Simulation summary

TiGeO₄ [Cmmm, No. 65]
functional: LDA
volume per atom: 9.7 Å³ per atom

PtGaSi [F4̄3m, No. 216]
functional: LDA
volume per atom: 16.2 Å³ per atom

Au₄TeSe₅ [I4/m, No. 87]
functional: SevenNet-l3i5 (machine-learned potential)
volume per atom: 23.1 Å³ per atom

CuNiP [F-43m]
functional: LDA
volume per atom: 12.0 Å³ per atom

powellite (CaMoO₄), +1% biaxial strain in the (110) plane
functional: MACE-MPA-0 (machine-learned potential)
volume per atom: 13.9 Å³ per atom
experiment: unstrained CaMoO4 (I41/a): volume = 12.98 Å³/atom (diffraction)

CaTi₂Ga₄ [I4/mmm, No. 139]
functional: PET-OMAD-S (machine-learned potential)
volume per atom: 17.2 Å³ per atom

PoO₂ [Fm3̄m, No. 225]
functional: PET-MAD-S 1.6+D3(BJ) (machine-learned potential)
volume per atom: 13.4 Å³ per atom
experiment: volume = 14.93 Å³/atom (diffraction)

V₂NbC₂ [C2/c, No. 15]
functional: r²SCAN
volume per atom: 11.2 Å³ per atom

CdPtIn [F4̄3m, No. 216]
functional: GGA-PBEsol
volume per atom: 21.3 Å³ per atom

RbCdYBr₆ [P312, No. 149]
functional: PET-MAD-S 1.6 (machine-learned potential)
volume per atom: 38.2 Å³ per atom

Ta2Ni4Al3Ga3 [I4/mmm]
functional: BEEF-vdW
volume per atom: 13.7 Å³ per atom

MgZr₂Rh [P4mm, No. 99], at 6 GPa
functional: MACE-MPA-0 (machine-learned potential)
volume per atom: 18.5 Å³ per atom